Computed values

Calculations on the point defect Bi_{Fe}⁰ in R-phase BiFeO3 (30-atom supercell, referenced to the pure elements) with r²SCAN+rVV10 (remark: doubtful: it includes the strain energy of another functional's geometry) yield an E_form of 3.1 eV.
With optB86b-vdW, we obtain for MoS3Se3W2 (space group Cm) (remark: doubtful) an effective mass of electrons of 0.55 m_0.
With RPBE, we obtain for a (001)-oriented surface of MnP-type NiSi (8.3 Å thick film) (remark: doubtful: it includes the strain energy of another functional's geometry) a surface formation energy of 1.7 J/m2.
Calculations on the (100) surface of D022 VAl3 (space group I4/mmm) (7.5 Å film) with r2SCAN yield a net spin moment of 0.2 μB/atom.
With PBE, we obtain for the (11-20) surface of WC-type NbN (space group P-6m2) (4.4 Å film) a work function of 3.8 eV. When NbN (phase not stated) is measured, the work function is 3.92 eV.
With PBE+D3(BJ), we obtain for alpha-Br3Ti a mean atomic volume of 26 Å3/atom. In experiments on it, the volume is 28.21 Å³/atom (diffraction).
With r2SCAN, we obtain for O4TiW (space group I-4m2) an electronic DOS in a window of about ±0.2 eV centered on the Fermi energy of 0.277 states/eV per atom.
With PBE, we obtain for a neutral Si vacancy in Ni6GeSi (space group P4/mmm) (32-atom cell) a mean radial displacement of the defect's first coordination shell (positive outward) of 0.004 Å and a largest displacement of a host atom of 0.079 Å.
With HSE06, we obtain for wurtzite MgTe a calculated E_g (direct) of 3.279 eV. As measured, it has a band gap of 3.49 eV (β, wurtzite, direct).
With PBE, we obtain for a (001)-oriented surface of AgHfRbTe3 (space group P21/m) (10.0 Å thick film) an ionisation energy of 5.1 eV.
With HSE06@PBE, we obtain for As2CaCd2 (space group P-3m1) a calculated band gap E_g of 0.8 eV.
With r2SCAN, we obtain for the (100) surface of CsRbO2 (space group Imm2) (4.2 Å film) an electron affinity (EA) of 0.5 eV.